Simulation summary

[r2SCAN] Mn2RuAg (P4/nmm): maximum local moment m_max = 3.82 Bohr magnetons, magnetization = 0.00 T, spin polarization ratio at the Fermi energy (absolute value) = 0.00 %, magnetic energy difference ΔE = E_other − EFM (lowest-energy other order) = -208 meV per magnetic atom
[r2SCAN] ScTi3Ni3Pt9 (P4/mmm): mass density = 15.31 g cm⁻³, cohesive energy Ec = 6.11 eV/atom, electronic DOS g(EF) = 0.322 per eV per atom
[r2SCAN] orthorhombic Pd₁₅Se₂ (Cmmm, orthorhombic): theoretical Eg = 0.00 eV
[r2SCAN] trigonal Bi₄C₆Cs₂Ta₂Zr₇ (P3̄, trigonal): volume = 22.3 Å³/atom
[r2SCAN] Zr2MnSb3 (P-4m2): shear modulus of elasticity = 42 GPa, elastic modulus (E) = 109 GPa
[r2SCAN] Ba2IrO5 (Pnma): shear modulus of elasticity = 48 GPa, elastic modulus (E) = 123 GPa
[r2SCAN] triclinic C₂₁Sc₁₇Ta₄Ti₄ (P1̄, triclinic), O as a dilute alloying solute: enthalpy of solution of O substituting for C = -7.38 eV, heat of solution of oxygen on the carbon sublattice at the solubility limit = -0.53 eV, misfit volume of substitutional oxygen on the carbon sublattice = -4.0 Å3
[r2SCAN] cubic CuFePd₆ (Fm3̄m, cubic), Hᵢ defect: binding energy Eb of one inserted H atom = -0.02 eV, relaxation volume of one H interstitial = 3.0 Å3, ΔM_tot of the cell on adding one H atom = -0.36 Bohr magnetons, net moment loss −ΔM on addition of one H atom = 0.36 Bohr magnetons
[r2SCAN+rVV10] orthorhombic AgIMgSe (Pca2₁, orthorhombic): formation enthalpy = -0.83 eV/atom
[r2SCAN] alpha-Cr₂O₃: mass density = 5.24 g cm⁻³, cohesive energy Ec = 5.53 eV/atom [observed: density = 5.21 g/cm³ (corundum), cohesive energy = 5.54 eV per atom (heats of formation)]
[r2SCAN+U] triclinic CuGe₇O₄₈V₁₆ (P1̄, triclinic): shear modulus of elasticity = 63 GPa, elastic modulus (E) = 164 GPa
[r2SCAN] tetragonal AgLiO₈Re₂(100) surface (I4̄, tetragonal) (remark: perhaps lowered by a distortion): γ_surf = 0.24 J m-2
[r2SCAN] tetragonal NaO₄Ru (I4₁/a, tetragonal): weight fraction released as O₂ in the first step = 8.5 %
[HSE06] RbNaHo2O4 (P-6m2) (remark: 4f levels left out): theoretical lowest direct bandgap = 5.42 eV, theoretical Eg (with SOC) = 5.37 eV
[r2SCAN] orthorhombic FeMn₃(012) surface (Pmmm, orthorhombic): γ_surf = 1.92 J m-2
[r2SCANh] monoclinic P₂W: volume = 14.6 Å³/atom [observed: volume = 14.60 Å³/atom (diffraction)]